First-principles data

| formula | space group | case | method | remark | result | expt. |
|---|---|---|---|---|---|---|
| cubic CaSiO3 perovskite | Pm-3m | at 6 GPa | AM05 | - | volume 9.0 Å³ per atom | CaSiO3 (P-1) at ambient pressure: volume = 13.36 Å³/atom (diffraction) |
| GaLuO₃ | P2/m | - | DFT-HSE06 | doubtful | hole effective mass (harmonic mean over directions) 2.515 m_0 | - |
| argentous oxide | Pnma | - | PET-OMAD-S (machine-learned potential) | - | volume 13.8 Å³ per atom | Ag2O (Pn-3m): volume = 17.50 Å³/atom (diffraction) |
| ZrTaSe₂Te₂ | P3̄m1 | - | HSE06+D3(BJ) | - | C33 80.50 GPa; C44 32.38 GPa; Poisson's ratio from the Hill-averaged bulk and shear moduli 0.176 | - |
| KTaO3 | Pm-3m | - | PET-OMat-S (machine-learned potential) | - | volume 13.1 Å³ per atom | volume = 12.69 Å³/atom (298 K, diffraction) |
| WCoNi₂Ge₂ | P4mm | - | DFT-HSE06 | - | density of states within about 0.2 eV of the Fermi energy 0.238 states/eV per atom; spin polarisation in the vicinity of the Fermi level -40.49 %; largest single-site spin moment (m_max) 2.237 μ_B | - |
| SrNiCuAu | Pm | +1% biaxial strain in the (100) plane | DFT-r2SCAN | - | volume 21.1 Å³ per atom | - |
| Ti3InN | Pm-3m | -1.6% uniaxial strain along [001] | WC | - | strain energy per atom 0.168 meV atom⁻¹; uniaxial stress (+ tensile, − compressive) -0.948 GPa | - |
| CuAgCdGeSe₂Te₂ | P1 | +2% uniaxial strain parallel to [010] | DFT-r2SCAN | - | longest Ag–X distance (X = first-shell neighbor) 2.768 Å; average transverse strain -0.794 % | - |
| Ni₃AlS₄ | I4̄2m | - | MACE-MPA-0 (machine-learned potential) | - | C44 31.39 GPa; Poisson's ratio from the Hill-averaged bulk and shear moduli 0.388; longitudinal wave speed cL in a polycrystal 5.293 km/s; speed of sound (shear waves, polycrystal) 2.267 km/s; θD from elastic constants 296.5 K | - |
| MgScIn6 | P4/mmm | - | DFT-PBEsol | without LO-TO splitting | ω_max(Γ) 177 cm⁻¹ | - |
| Ca3Ti2O7 | Imm2 | - | DFT-PBEsol | - | theoretical electronic band gap 2.34 eV | Ca3Ti2O7 (Cmc21): band gap = 3.94 eV (single crystal, 300 K, optical absorption) |